Compound & Space group & Case & Method & Remark & Result & experiment \\
\hline
NaCuH2O2 & C2 & - & PBE+U+D3(BJ) & doubtful & hole mass (harmonic mean over directions) 2.268 m_e & - \\
Sr2HfSnO6 & P4/mbm & - & MS2 & doubtful & hole mass (harmonic mean over directions) 1.859 m_e & - \\
Li2TaNbO6 & C2/c & - & PBE & - & hole mass (harmonic mean over directions) 1.637 m_e & - \\
bismuth tellurochloride (BiTeCl) & P6_3mc & under uniaxial strain of +1.5% in the [0001] direction & rVV10 & - & hole mass (harmonic mean over directions) 0.681 m_e; energy relative to the unstrained cell 0.485 meV/atom; uniaxial stress, positive in tension 0.302 GPa & - \\
Sc3TaO7 & C222_1 & - & PBEsol & - & hole mass (harmonic mean over directions) 1.868 m_e & - \\
cubic perovskite strontium titanate & - & +2% axial strain along [110] at fixed cross-section & PBEsol & - & hole mass (harmonic mean over directions) 1.168 m_e; energy relative to the unstrained cell 4.856 meV/atom; uniaxial stress, positive in tension 6.435 GPa & - \\
YAlBN3 & P3m1 & - & PBE & - & hole mass (harmonic mean over directions) 0.834 m_e & - \\
2H-tungsten diselenide & - & applied [1-100]–[0001] shear of +1.5% & r2SCAN & - & hole mass (harmonic mean over directions) 0.774 m_e & WSe2 (1H monolayer, P63/mmc): hole mass = 0.42 m_e (monolayer, doped, scanning SET compressibility) \\
Ge2SiN4 & Cc & - & PBE+D3(BJ) & doubtful & hole mass (harmonic mean over directions) 1.311 m_e & - \\
delta-gallium selenide & P6_3mc & under uniaxial strain of +1% in the [11-20] direction & r2SCAN & - & hole mass (harmonic mean over directions) 0.303 m_e & GaSe (P63mc): hole mass = 1.17 m_e (film, 3 layers, in the basal plane, room-temperature ARPES) \\
Mg4Zn4S5Se3 & R3m & -1% biaxial strain in the (0001) plane & PBEsol & - & hole mass (harmonic mean over directions) 0.423 m_e; energy relative to the unstrained cell 1.663 meV/atom; mean in-plane stress, positive in tension -1.167 GPa & - \\
WMo3S8 & P-6m2 & - & PBE+D3(BJ) & - & hole mass (harmonic mean over directions) 0.722 m_e & - \\